Computed values

## In4NP2As (Pm)
MACE-MPA-0 (machine-learned potential) results
energy of formation: -0.10 eV per atom

## Sr3SSe2 (Immm)
DFT (r2SCAN) results
bulk modulus: 47 GPa

## L21 MnCo2Al, (111) in-plane biaxial strain of +1.2%
DFT (r2SCAN) results
remark: without LO-TO splitting
top optical phonon: 358 cm⁻¹

## MgSc2Co2 intermetallic (Immm), pressurized to 1.5 GPa
TM results
density of states within about 0.2 eV of the Fermi level: 0.668 states/eV per atom

## V3Mo2Ru intermetallic (P4/mmm)
DFT-LDA results
remark: doubtful: it includes the strain energy of another functional's geometry
energy of formation: -0.19 eV per atom

## ScNb2Zn intermetallic (P4/mmm)
DFT (r2SCAN) results
energy of formation: 0.00 eV per atom

## Ca4N2HI (R-3m)
DFT (r2SCAN) results
hole mass (harmonic mean over directions): 0.751 m_e

## barium strontium niobium oxide Ba3SrNb2O9 (P-3m1), uniaxial [11-20] strain of +2%
DFT (r2SCAN) results
lowest optical phonon at the zone centre (negative if imaginary): -97.25 cm⁻¹
mean electronic relative permittivity: 4.239
long-wavelength refractive index (mean over directions): 2.059

## ordered Sn0.25Ge0.75 (R3m), (0001) in-plane biaxial strain of -0.5%
hybrid DFT (HSE06) results
density of states within about 0.2 eV of the Fermi level: 0.016 states/eV per atom

## ScTiMo4 intermetallic (F-43m), fixed ScHfMo4 cell
DFT (r2SCAN) results
electron-phonon coupling constant λ: 0.382
electrons' mean free path at 300 K: 5.832 nm

## cesium rubidium aluminum sulfide CsRbAl2S4 (C2), uniaxial [010] strain of -1%
DFT (PBEsol) results
volume: 28.9 Å³ per atom

## YCo4Ga intermetallic (F-43m), ε = -3% along [001], all other strain components zero
hybrid DFT (HSE06) results
density of states within about 0.2 eV of the Fermi level: 0.341 states/eV per atom
spin polarisation near the Fermi level: 20.25 %
largest spin moment on one atom: 2.023 μB
energy relative to the unstrained cell: 4.395 meV/atom
uniaxial stress, positive in tension: -2.835 GPa
expt.: unstrained YCo4Ga (alloy, P6/mmm): ordered moment 1 μB (for Co, 293 K, neutron powder diffraction)

## CoNi2Ga3 intermetallic (P4/mmm), pressurized to 6 GPa
DFT (r2SCAN) results
density of states within about 0.2 eV of the Fermi level: 0.464 states/eV per atom

## Co2AgSn4 intermetallic (R-3m)
DFT-LDA results
energy of formation: -0.13 eV per atom

## TiZr2Se3S3 (P1)
rVV10 results
volume: 23.5 Å³ per atom

## AgCu5 (Pmmm)
WC results
remark: doubtful: it includes the strain energy of another functional's geometry
energy of formation: 0.06 eV per atom